{"formula": "ordered InAl1.5Ga1.5NAs3", "sg": "C2", "xc": "PET-OMAD-S (machine-learned potential)", "formation energy [eV per atom]": -0.3}
{"formula": "LaAlNb2O8", "sg": "Cm", "xc": "MACE-MPA-0 (machine-learned potential)", "remark": "doubtful: it relaxed to a cell whose proportions differ from the given one's by over 8%", "formation energy [eV per atom]": -2.9}
{"formula": "RuO2", "sg": "P42/mnm", "observed": "formation enthalpy = -305.1 kJ/mol (298 K, Kubaschewski thermochemical tables)", "xc": "DFT (PBEsol)", "formation energy [eV per atom]": -1.1}
{"formula": "orthorhombic BaCl2", "sg": "Pnma", "observed": "formation enthalpy = -858.5 kJ/mol (298 K, experimental value from the JANAF tables)", "xc": "DFT-LDA", "remark": "doubtful: it includes the strain energy of another functional's geometry", "formation energy [eV per atom]": -2.8}